Computed values

PBEsol run on tetragonal LaC2 [I4/mmm] finished: crystallographic density Dx = 5.471 g/cm3, mean nearest-neighbour (NN) spacing = 1.735 angstrom, lattice parameter a = 3.892 angstrom, length of lattice vector c = 6.528 angstrom, ⟨d⟩ from the La site to its 10 NNs = 2.785 angstrom; vs observed: density 5.29 g/cm³ (CaC2 type), a = 3.934, c = 6.572 Å (CaC2 type, 297 K, neutron diffraction)
PBEsol run on galena (PbS) [Fm-3m] (remark: without LO-TO splitting) finished: highest optical phonon frequency at Γ = 69 cm⁻¹; vs observed: highest zone-centre phonon 65 cm⁻¹ (at 300 K)
PBE+D3(BJ) run on wurtzite AlN [P63mc], +0.5% biaxial strain in the (10-10) plane finished: volume = 10.5 Å³/atom; vs observed: unstrained AlN (P63mc): volume 10.43 Å³/atom (diffraction)
PET-OMat-S (machine-learned potential) run on rorisite (CaFCl) [P4/nmm], (001) in-plane biaxial strain of -3% finished: average lattice thermal conductivity at 300 K = 3.357 W m⁻¹ K⁻¹, κ_lat ⊥ c at 300 K = 4.333 W m⁻¹ K⁻¹, lattice thermal conductivity κL along c at 300 K = 1.406 W m⁻¹ K⁻¹, mean phonon thermal conductivity κph at 300 K, excluding phonon-isotope scattering = 3.381 W m⁻¹ K⁻¹